Computed values

* ordered K0.5Rb0.5H [No. 123]: PET-OMat-S (machine-learned potential) G_VRH 7.88 GPa, polycrystalline Young's modulus (Hill) 19.97 GPa, elastic tensor component C11 50.81 GPa, elastic tensor component C12 -4.24 GPa, elastic tensor component C13 -3.80 GPa, elastic tensor component C33 50.34 GPa
* BaGaGeH [No. 156]: DFT-PBEsol G_VRH 38.03 GPa, polycrystalline Young's modulus (Hill) 90.51 GPa, elastic tensor component C11 123.2 GPa, elastic tensor component C12 25.00 GPa, elastic tensor component C13 26.28 GPa, elastic tensor component C33 60.00 GPa
* ordered Ge0.9Si0.1 [No. 160]: DFT-PBE G_VRH 44.99 GPa, polycrystalline Young's modulus (Hill) 107.9 GPa, elastic tensor component C11 123.9 GPa, elastic tensor component C12 30.07 GPa, elastic tensor component C13 24.91 GPa, elastic tensor component C33 130.5 GPa
* STe5Zn6 [No. 115]: PET-MAD-S 1.6 (machine-learned potential) G_VRH 25.60 GPa, polycrystalline Young's modulus (Hill) 65.68 GPa, elastic tensor component C11 90.20 GPa, elastic tensor component C12 21.27 GPa, elastic tensor component C13 39.83 GPa, elastic tensor component C33 71.53 GPa
* RhCo3 [Pmm2]: MACE-MPA-0 (machine-learned potential) G_VRH 97.49 GPa, polycrystalline Young's modulus (Hill) 253.2 GPa, ν (Hill average) 0.299, polycrystalline longitudinal elastic wave velocity vl 5.903 km/s, isotropic aggregate VS 3.163 km/s, ΘD (elastic) 460.4 K
* CoLa2O6Si [No. 123]: PET-OMat-S (machine-learned potential) G_VRH 83.49 GPa, polycrystalline Young's modulus (Hill) 212.1 GPa, elastic tensor component C11 265.6 GPa, elastic tensor component C12 79.27 GPa, elastic tensor component C13 102.7 GPa, elastic tensor component C33 289.6 GPa
* InGaSb2 [P3m1]: DFT-PBE (remark: doubtful) G_VRH 22.42 GPa, polycrystalline Young's modulus (Hill) 56.33 GPa, elastic tensor component C11 70.00 GPa, elastic tensor component C12 25.02 GPa, elastic tensor component C13 17.79 GPa, elastic tensor component C33 85.83 GPa
* Cd2S6SeZn5 [No. 160]: SevenNet-l3i5 (machine-learned potential) G_VRH 22.06 GPa, polycrystalline Young's modulus (Hill) 59.20 GPa, elastic tensor component C11 94.59 GPa, elastic tensor component C12 45.01 GPa, elastic tensor component C13 41.39 GPa, elastic tensor component C33 116.9 GPa
* ordered GaP0.5As0.5 [No. 115], in the unit cell of In2PAs: DFT (LDA) (remark: doubtful) G_VRH 32.71 GPa, polycrystalline Young's modulus (Hill) 66.09 GPa, elastic tensor component C11 68.69 GPa, elastic tensor component C12 -5.08 GPa, elastic tensor component C13 3.78 GPa, elastic tensor component C33 60.06 GPa
* BAlP2 [P3m1]: DFT-PBEsol G_VRH 71.52 GPa, polycrystalline Young's modulus (Hill) 175.8 GPa, elastic tensor component C11 200.6 GPa, elastic tensor component C12 49.01 GPa, elastic tensor component C13 46.63 GPa
* rock-salt chromium nitride [No. 225]: PET-OMat-S (machine-learned potential) (remark: not the ground state) G_VRH 136.0 GPa, polycrystalline Young's modulus (Hill) 332.9 GPa, elastic tensor component C11 453.0 GPa, elastic tensor component C12 74.48 GPa, elastic tensor component C44 108.8 GPa, ν (Hill average) 0.224; vs lab value: Young's modulus 400 GPa (B1-NaCl); CrN (Fm-3m): C11 540 GPa (film, X-ray diffraction strain analysis of a polycrystalline coating), Poisson's ratio 0.22 (film)
* carbon [No. 227]: DFT (LDA) G_VRH 547.1 GPa, polycrystalline Young's modulus (Hill) 1184 GPa, relative energy E_rel vs. the R-3m (form 1) polymorph -13.20 meV/atom, ν (Hill average) 0.082, empirically predicted hardness HV 82.61 GPa; vs lab value: shear modulus 535 GPa (diamond, isotropic average), Young's modulus 1000 GPa (diamond, 298 K), Poisson's ratio 0.07 (diamond, CVD), Vickers hardness 10000 kgf/mm² (diamond, CVD diamond)
* GaBP2 [P3m1]: MACE-MPA-0 (machine-learned potential) G_VRH 46.19 GPa, polycrystalline Young's modulus (Hill) 119.0 GPa, elastic tensor component C11 132.0 GPa, elastic tensor component C12 57.19 GPa, elastic tensor component C13 62.03 GPa, elastic tensor component C33 248.7 GPa
* wurtzite GaN [P63mc]: DFT-PBE G_VRH 104.5 GPa, polycrystalline Young's modulus (Hill) 260.4 GPa, elastic tensor component C11 323.0 GPa, elastic tensor component C12 111.7 GPa, elastic tensor component C13 78.17 GPa; vs lab value: shear modulus 121 GPa (hexagonal, Voigt average of measured single-crystal stiffnesses), Young's modulus 294 GPa, C11 377 GPa (hexagonal, single crystal), C12 145 GPa (wurtzite), C13 106 GPa (wurtzite)
* HfRu [No. 221], in the unit cell of HfCo: CHGNet 0.3.0 (machine-learned potential) G_VRH 41.67 GPa, polycrystalline Young's modulus (Hill) 119.4 GPa, elastic tensor component C11 337.7 GPa, elastic tensor component C12 275.7 GPa, elastic tensor component C44 50.76 GPa, ν (Hill average) 0.433
* BiCsLa [No. 139]: MACE-MPA-0 (machine-learned potential) G_VRH 9.92 GPa, polycrystalline Young's modulus (Hill) 25.04 GPa, elastic tensor component C11 31.74 GPa, elastic tensor component C12 12.33 GPa, elastic tensor component C13 9.82 GPa, elastic tensor component C33 30.83 GPa